Calculated properties

At the HSE06@PBE level, GeSiO4 [Cmmm] shows a computed widest gap near the Fermi level of 5.044 eV and a computed gap between filled and empty levels of 5.044 eV.

According to PBE, substitutional Cd on the In site (CdIn) in InAlSb2 [P-4m2] (25% Cd doping, -2.25% biaxial strain in the (001) plane) has a computed widest gap near the Fermi level of 0.414 eV and a computed gap between filled and empty levels of 0.000 eV.

According to HSE03, neutral interstitial S (S(i)) in B1 magnesium sulfide (calculated in a cell of 32 atoms) has a computed widest gap near the Fermi level of 3.268 eV and a computed gap between filled and empty levels of 3.268 eV.

At the HSE03 level, substitutional Pb on the Sb site (PbSb) (6-fold site) in a sheet of Bi2Sb2S3Te3 (1-in-4 replacement) shows a computed widest gap near the Fermi level of 1.212 eV, a computed gap between filled and empty levels of 0.000 eV and a largest spin moment on one atom of 0.081 μB.

According to HSE06@PBE, C substituting for Ge in GeSi9 [I-4] (1 in 4) (remark: doubtful: the k-points may have missed a band edge, or a crossing of bands) has a computed widest gap near the Fermi level of 1.162 eV and a computed gap between filled and empty levels of 1.162 eV.

According to PBE, dipotassium sodium hexafluoroaluminate [Fm-3m] has a computed widest gap near the Fermi level of 6.802 eV and a computed gap between filled and empty levels of 6.802 eV.

At the r2SCAN level, Te5Se [C2] shows a computed widest gap near the Fermi level of 0.629 eV and a computed gap between filled and empty levels of 0.629 eV.

According to WC, H substituting for O (site 3 of 6) in Al3GaO6 [Cm] (1 in 24) has a computed widest gap near the Fermi level of 3.772 eV and a computed gap between filled and empty levels of 0.000 eV. In the lab, Al3GaO6 (alloy, R-3c) shows a band gap of 7.88 eV (film, XPS energy-loss onset).

At the HSE03 level, magnesium selenate [Cmcm] shows a computed widest gap near the Fermi level of 4.709 eV and a computed gap between filled and empty levels of 4.709 eV.

According to PBEsol, Y2GaInN4 [R-3m] has a computed widest gap near the Fermi level of 1.680 eV and a computed gap between filled and empty levels of 1.680 eV.

According to LDA, In substituting for Si (site 2 of 3) in GeSi3O8 [Pmmm] (1 in 12) has a computed widest gap near the Fermi level of 3.354 eV and a computed gap between filled and empty levels of 0.000 eV.

At the PBEsol+D3(BJ) level, substitutional Al on the Ge site (AlGe) (site 1 of 2) in SnGe2Si3N8 [Pm] (1-in-4 replacement) shows a computed widest gap near the Fermi level of 2.577 eV and a computed gap between filled and empty levels of 0.000 eV.

According to HSEsol, a two-dimensional (2D) nanosheet of InGa2Al3Te6 has a computed widest gap near the Fermi level of 2.401 eV and a computed gap between filled and empty levels of 2.401 eV.

At the PBE+D3(BJ) level, a neutral N-site vacancy (VN) (next to 2 Ge and 1 Si) in Ge3Si3N8 [P-6] (calculated in a cell of 28 atoms) shows a computed widest gap near the Fermi level of 0.999 eV and a computed gap between filled and empty levels of 0.000 eV.

According to HSE06@PBE, a neutral P-on-Ga antisite (PGa) in GaAlPSb [Pmm2] (calculated in a cell of 32 atoms) has a computed widest gap near the Fermi level of 0.670 eV and a computed gap between filled and empty levels of 0.670 eV.

According to PBE+D3, substitutional Cl on the S site (ClS) in Sb2STe2 [R3m] (1-in-7 replacement) has a computed widest gap near the Fermi level of 0.322 eV and a computed gap between filled and empty levels of 0.000 eV.